DFT results

cesium bismuth bromide perovskite | revPBE | theoretical band gap E_g 2.81 eV; vs observed: optical gap = 2.62 eV (powder, absorption edge)